How well do first-principles methods describe LiSn (P2/m)?

### Band gap
| source | value | notes |
|---|---|---|
| DFT-LDA | 0.00 eV | calculated |
| DFT (PBE) | 0.00 eV | calculated |
| rev-vdW-DF2 | 0.00 eV | calculated |
| HISS | 0.00 eV | calculated |
| r2SCAN meta-GGA | 0.00 eV | calculated |
| HSE06 hybrid DFT | 0.00 eV | calculated |
| DFT (PBEsol) | 0.00 eV | calculated |
| r2SCAN+rVV10 | 0.00 eV | calculated |
| OFR2 | 0.00 eV | calculated |
| PBEsol+D3(BJ) | 0.00 eV | calculated |
| measured | 0 eV | metallic, no gap |

### Volume
| source | value | notes |
|---|---|---|
| r2SCAN+rVV10 | 20.27 Å³/atom | calculated |
| PBEsol+D3(BJ) | 18.76 Å³/atom | calculated |
| DFT (PBE) | 20.8 Å³/atom | calculated |
| SevenNet-l3i5 (machine-learned potential) | 20.85 Å³/atom | calculated |
| DFT (PBEsol) | 19.94 Å³/atom | calculated |
| r2SCAN meta-GGA | 20.57 Å³/atom | calculated |
| PET-MAD-S 1.6 (machine-learned potential) | 20.61 Å³/atom | calculated |
| measured | 20.53 Å³/atom | diffraction |

### Resistivity at 300 K
| source | value | notes |
|---|---|---|
| r2SCAN meta-GGA | 15.12 μΩ cm | calculated |
| measured | 30.1 μΩ cm | 323 K, electrical conductivity |